Calculated properties

In experiments on TiRu (Pm-3m), the volume is 14.47 Å³/atom (diffraction). B2 TiRu was studied in DFT-PBEsol, where its volume equals 14.1 Å³ per atom.
Within TM, MnCr2SiSe6 (R3) (remark: doubtful: it includes the strain energy of another functional's geometry) is found to have a formation energy of -0.45 eV per atom.
Within DFT-r2SCAN, Zr3GeO (Cmcm) is found to have a density of states within about 0.2 eV of the Fermi level of 0.348 states/eV per atom.
Sb2AsBi (I-42d) was studied in DFT (LDA) (remark: doubtful), where its density of states within about 0.2 eV of the Fermi level equals 0.602 states/eV per atom.